C14H10Cl4FeO2S7 (P-1): theory against experiment

Volume. Calculations give 14.04 Å³/atom with rVV10, 14.16 Å³/atom with vdW-DF-cx, 15.32 Å³/atom with MACE-MPA-0+D3(BJ) (machine-learned potential), 14.18 Å³/atom with r²SCAN+D3(BJ) and 14 Å³/atom with r²SCAN+rVV10. In the lab it is 14.71 Å³/atom (296 K, diffraction).